Calculated properties

Calculations on orthorhombic Ca3Mg4Si4 in Immm, orthorhombic with r²SCAN yield a cell volume per atom of 21.9 Å³/atom.

Calculations on Co2NiSi6 in P-3m1 with GGA-PBEsol yield a bulk resistivity at room temperature of 8.3 uOhm cm.

Calculations on tetragonal HfVP in I4/mmm, tetragonal with GGA-PBEsol yield a cell volume per atom of 14.7 Å³/atom.

Calculations on orthorhombic K2SrMgI6 in Cmc2_1, orthorhombic with HSE yield a calculated smallest direct gap of 4.54 eV.

Calculations on tetragonal Rb2HgF4 in I4/mmm, tetragonal with r2SCAN+rVV10 yield a wavenumber of the lowest optical phonon at the Γ point of -17 cm⁻¹ and a highest optical phonon frequency for q → 0 including the nonanalytic term of 443 cm⁻¹.

Calculations on hexagonal Li2BeGe in P6_3/mmc, hexagonal with r²SCAN yield a calculated band gap of 0.00 eV.

Calculations on Ca2SiI6 in R-3 with r2SCAN+rVV10 yield a crystallographic density D_x of 4.20 g/cm^3, a decomposition energy (negative if stable) of 111 meV per atom and a cohesive energy of 3.23 eV atom⁻¹.

With r2SCAN+rVV10, we obtain for double perovskite Cs2NaScCl6 in Fm-3m (remark: without LO-TO splitting) a highest optical phonon frequency at Γ of 304 cm⁻¹. Experiment gives Cs2NaScCl6 (Fm-3m) a highest zone-centre phonon of 294 cm⁻¹ (Raman spectroscopy).

Calculations on orthorhombic CaCu4Al in Cmmm, orthorhombic with GGA-PBEsol yield a crystallographic density D_x of 5.89 g/cm^3 and a N(E_F) of 0.50 per eV per atom.

Calculations on orthorhombic CsNaPtP2 in Cmcm, orthorhombic with r2SCAN+rVV10 yield a wavenumber of the lowest optical phonon at the Γ point of 55 cm⁻¹ and a highest optical phonon frequency for q → 0 including the nonanalytic term of 512 cm⁻¹.

With r2SCAN+rVV10, we obtain for tetragonal KCdAs in P4/nmm, tetragonal a crystallographic density D_x of 4.65 g/cm^3, a decomposition energy (negative if stable) of -116 meV per atom and a cohesive energy of 2.33 eV atom⁻¹.

With r²SCAN, we obtain for rutile SnO2 in P4_2/mnm, tetragonal a crystallographic density D_x of 6.90 g/cm^3 and a cohesive energy of 4.85 eV atom⁻¹. Experiment gives SnO2 (P42/mnm) a density of 6950 kg/m³, or 6.95 g/cm³ (tetragonal, 293 K) and a cohesive energy of 4.7372 eV per atom (tetragonal, 0 K).

Calculations on TaWAs4 in Cm with rev-vdW-DF2 yield a cell volume per atom of 17.6 Å³/atom.

With r2SCAN+rVV10, we obtain for monoclinic Th3Si3Br2 in C2/m, monoclinic a crystallographic density D_x of 7.78 g/cm^3, a cohesive energy of 5.63 eV atom⁻¹ and a N(E_F) of 0.41 per eV per atom.

With r²SCAN, we obtain for monoclinic LiSrInN2 in P2/m, monoclinic a hole effective mass in the heaviest direction of 6.11 mₑ, a hole density-of-states effective mass of 1.21 mₑ, a VB1–VB2 splitting at the VBM of 0.15 eV and a closest approach in energy of the top valence band to the next lower band around the VBM of 0.07 eV.

With r²SCAN, we obtain for orthorhombic ErCuP2 in Pnma, orthorhombic a crystallographic density D_x of 7.34 g/cm^3, a decomposition energy (negative if stable) of 15 meV per atom and a N(E_F) of 0.12 per eV per atom.

With r2SCAN+rVV10, we obtain for hexagonal BaIrAs in P6_3/mmc, hexagonal a cell volume per atom of 25.0 Å³/atom.

With vdW-DF-cx, we obtain for Zr3I4Br2 in Cm a ΔH_f of -1.07 eV atom⁻¹.

With r2SCAN+rVV10, we obtain for Ga4P4Se3S13 in P1 a cell volume per atom of 22.8 Å³/atom.

With r2SCAN+rVV10, we obtain for rhombohedral RbNa2Ag3As2 in R-3m, rhombohedral a crystallographic density D_x of 5.17 g/cm^3, a decomposition energy (negative if stable) of -4 meV per atom and a cohesive energy of 2.72 eV atom⁻¹.

With r2SCAN+rVV10, we obtain for PdBr2F in C2 a magnetization M of 0.00 μ_B/atom.

With derived from a calculation of masses (PBEsol's bands fitted to HSE06's, with spin-orbit coupling), we obtain for alpha-HgS (carriers: electrons) a limited electron density-of-states effective mass (HSE06) of 0.54 mₑ.

With HSE, we obtain for tetragonal AuAlSiSe4 in I-4, tetragonal a calculated band gap of 2.24 eV.

With r2SCAN+rVV10, we obtain for orthorhombic KLiPdAs2 in Cmcm, orthorhombic a ΔH_f of -0.59 eV atom⁻¹.

With r²SCAN, we obtain for tetragonal NaLi2CaF5 in P4/mmm, tetragonal a magnetization M of 0.00 μ_B/atom.

Calculations on hexagonal Pd2Pb3 in P6_3/mmc, hexagonal with r2SCAN, from the optical spectrum yield a free-carrier plasma frequency ω_p of 5.98 eV.

With r²SCAN, we obtain for NbO(PO4) in Imm2 a negative of the reaction energy with ice of 0.00 eV per molecule.

With anisotropic Eliashberg theory in PBEsol, we obtain for rhombohedral PaTaC2 in R-3m, rhombohedral a superconducting critical temperature T_c (anisotropic Migdal–Eliashberg) of 0.0 K.

With r2SCAN+D4, we obtain for cinnabar-type HgTe a calculated band gap of 0.78 eV. In experiments on HgTe (F-43m), the band gap is 0 eV (a semimetal, at an unstated temperature).

Calculations on triclinic MgSnP2Se6 in P-1, triclinic with r²SCAN yield a calculated smallest direct gap of 1.64 eV.

With r²SCAN, we obtain for hexagonal SrPd3Be2 in P6/mmm, hexagonal a cell volume per atom of 15.7 Å³/atom.

With r²SCAN, we obtain for trigonal KNaTeO3 in P-3, trigonal a cell volume per atom of 17.2 Å³/atom.